The (11-20) surface of wurtzite AlN (space group P63mc) (6.3 Å film) was studied in HSE06, where its electron affinity equals 2.70 eV. Experiment gives AlN (P63mc) an electron affinity of 1.9 eV.
α-GaN (10-10) (8.4 Å slab) was studied in PBE0@PBE, where its electron affinity equals 3.54 eV. Measurements on it find an electron affinity of 4.06 eV ((10-10) face, scanning tunnelling spectroscopy in vacuum).
w-BN (11-20) (space group P63mc) (8.9 Å slab) was studied in r²SCAN, where its electron affinity equals 2.48 eV. In the lab, BN (cubic, F-43m) shows an electron affinity of -0.3 eV.
Within LDA, the (100) surface of GeTiO4 (space group Cmmm) (6.5 Å film) is found to have an electron affinity of 5.81 eV.
MgGeN2 (11-20) (space group P3m1) (9.6 Å slab) was studied in r²SCAN, where its electron affinity equals 3.87 eV.
alpha-LiGaO2 (11-20) (8.7 Å slab) was studied in PBE, where its electron affinity equals 3.31 eV.
Within RPBE, the (010) face of sinoite (Si2N2O) (8.2 Å slab) is found to have an electron affinity of 3.23 eV.
Within PBE+D3(BJ), an isolated sheet of TiPI (space group P3m1) (2L) (remark: doubtful) is found to have an electron affinity of 3.74 eV.
Within r²SCAN, a (100) film of MnCoF4 (about 10 Å thick ({110} on the underlying tetragonal axes)) (remark: not the ground state) is found to have an electron affinity of 4.95 eV.
Within LDA, YNaOS (11-20) (space group P3m1) (8.5 Å slab) is found to have an electron affinity of 2.36 eV.
An isolated sheet of SnPtS4 was studied in PBEsol, where its electron affinity equals 4.89 eV.
Within PBEsol, zinc blende BAs (110) (16.9 Å slab) is found to have an electron affinity of 4.87 eV.
Within HSE06@PBE, a sheet of HfSSe (space group Cm) (2 layers) is found to have an electron affinity of 4.74 eV.
Within PBEsol, SnGe2Se2Te (11-20) (space group P3m1) (8.3 Å slab) is found to have an electron affinity of 4.13 eV.
M'-type YTaO4 (010) (5.4 Å slab) was studied in PBE, where its electron affinity equals 2.78 eV.
An isolated sheet of Zr3SeS5 was studied in HSE06, where its electron affinity equals 5.00 eV.
An isolated sheet of WSeTe (space group Pnnm) (1 ML) was studied in LDA, where its electron affinity equals 3.67 eV.
Within vdW-DF, Mg2CdZnO4 (11-20) (space group R3m) (6.2 Å slab) is found to have an electron affinity of 4.01 eV.
The (11-20) surface of Si2CGe (space group P3m1) (7.0 Å film) was studied in LDA, where its electron affinity equals 4.54 eV.
Within LDA, a slab cut parallel to the (010) plane of CaF2 (~8 Å thick, outermost F replaced by Cl) is found to have an electron affinity of 3.90 eV.
The (100) surface of Cd4ZnS3Se2 (space group Imm2) (8.2 Å film) was studied in optB86b-vdW, where its electron affinity equals 4.38 eV.
Within r²SCAN, Ba3P4 (010) (space group Fdd2) (4.6 Å slab) is found to have an electron affinity of 1.56 eV.
Within r²SCAN+D3(BJ), an isolated sheet of Tl2O (space group R-3m) (1 ML) is found to have an electron affinity of 3.80 eV.
GaAlP2 (11-20) (space group R3m) (9.6 Å slab) was studied in PBEsol, where its electron affinity equals 4.64 eV.
Within LDA, the (11-20) surface of GeSi3C3Sn (space group P3m1) (6.7 Å film) is found to have an electron affinity of 4.42 eV.
A sheet of Ga2SeS (space group R3m) (3 layers) was studied in HSE06@PBE (remark: doubtful), where its electron affinity equals 3.43 eV.
InGaS2 (100) (space group Pmn21) (5.7 Å slab) was studied in PBEsol, where its electron affinity equals 4.81 eV.
Within rev-vdW-DF2, MgPbO3 (11-20) (space group R3c) (10.8 Å slab) is found to have an electron affinity of 6.32 eV.
ferroelectric orthorhombic ZrO2 (010) (10.2 Å slab) was studied in HSE06@PBE, where its electron affinity equals 3.18 eV. Measurements on ZrO2 (phase not stated) find an electron affinity of 2.5 eV.
SnSi2CGe2 (100) (space group Imm2) (3.8 Å slab) was studied in PBE, where its electron affinity equals 4.07 eV.
Within HSE06@PBE, Cd2HgS2Se (11-20) (space group P3m1) (4.3 Å slab) is found to have an electron affinity of 3.87 eV.
Within PBE, Zn5SSe2Te2 (11-20) (space group R3m) (4.1 Å slab) is found to have an electron affinity of 3.26 eV.